Within MACE-MPA-0 (machine-learned potential), AgCu (space group R-3m) (-0.75% uniaxial strain along [0001]) is found to have a volume of 15 Å³ per atom.
Within SevenNet-0 (machine-learned potential), Ni (space group Fm-3m) (+0.5% biaxial strain in the (110) plane) is found to have a volume of 11 Å³ per atom. In experiments on unstrained Ni (Fm-3m), the volume is 10.94 Å³/atom (293 K, diffraction).